DFT results

1. CdPt2Zn [P4/mmm, no. 123]: PBEsol+SOC volume 15.3 Å^3/atom; vs observed: volume = 15.22 Å³/atom (diffraction)
2. Co3Si [P63/mmc], +3% biaxial strain in the (10-10) plane, other dimensions held: PET-MAD-S 1.6 (machine-learned potential) energy relative to the unstrained structure 31.65 meV atom⁻¹, direction-averaged in-plane stress σip (positive for tension) 15.68 GPa
3. Mg6SO3Se2 [P1]: r2SCAN+rVV10 volume 17.1 Å^3/atom
4. Cd5S2Se3 [R3m, no. 160], +1% biaxial strain in the (0001) plane: PBEsol calculated smallest direct gap 0.536 eV